GST-225 (P-1), (100) surface, 10.2 Å film; DFT-HSE06; theoretical direct band gap 0.788 eV [experimental value: bulk Ge2Sb2Te5 (hexagonal, P-3m1): optical gap 0.5 eV]
PbZnSSe (P63mc), (10-10) surface, 3.4 Å film; DFT-PBE; theoretical direct band gap 1.693 eV
ordered ZnS0.8Te0.2 (I-4m2); HSEsol; theoretical direct band gap 2.178 eV
α-vanadium(V) oxide; HSEsol; theoretical direct band gap 3.566 eV [experimental value: smallest direct gap 2.3 eV (powder, diffuse reflectance)]
aluminum monoxycarbide (P-6m2), (11-20) surface, 5.1 Å film; DFT (LDA); theoretical direct band gap 2.432 eV
zinc-blende cadmium selenide (F-43m), (110) surface, 8.6 Å film; DFT (LDA); theoretical direct band gap 1.232 eV [experimental value: bulk CdSe (sphalerite, F-43m): band gap 1.7 eV (300 K, direct)]
AlNbN2Br2 (Pm), two-dimensional (2D) nanosheet, 2 layers; HSE06@PBE; theoretical direct band gap 3.288 eV
MoSSe (Cm); GLLB-SC; theoretical direct band gap 1.882 eV
tantala (C2/m), (001) surface, 3.4 Å film; HSE06@PBE; theoretical direct band gap 2.871 eV [experimental value: bulk Ta2O5 (Amm2): band gap 4.0 eV (powder, diffuse reflectance)]
PdF2-type magnesium fluoride, (001) surface, 4.9 Å film; HSE06@PBE; theoretical direct band gap 8.074 eV [experimental value: bulk MgF2 (P42/mnm): optical gap 11.8 eV (single crystal, approximate one-photon absorption edge)]
wurtzite AlP (P63mc), (10-10) surface, 6.7 Å film; HSE06@PBE; theoretical direct band gap 2.934 eV [experimental value: bulk AlP (phase not stated): smallest direct gap 3.62 eV (77 K)]
ordered Hf0.5Ti0.5O2 (I-4m2), (100) surface, 7.8 Å film; rSCAN; theoretical direct band gap 3.659 eV
Na3As-type sodium phosphide, (0001) surface, 13.2 Å film; DFT-r2SCAN; theoretical direct band gap 0.915 eV
4H-zinc sulphide, (11-20) surface, 9.5 Å film; DFT (LDA); theoretical direct band gap 2.468 eV [experimental value: bulk ZnS (4H, P63mc): band gap 3.85 eV]
lead tin selenide PbSn2Se3 (P-3m1), (11-20) surface, 4.2 Å film; DFT-HSE06; theoretical direct band gap 1.941 eV
zinc-blende tin carbide; HSE06@PBE; theoretical direct band gap 1.366 eV